DFT results

crystal & functional & volume [Å³ per atom] & lab value \\
\hline
wurtzite BN & PBEsol & 6 & BN (F-43m): volume 5.91 Å³/atom (diffraction) \\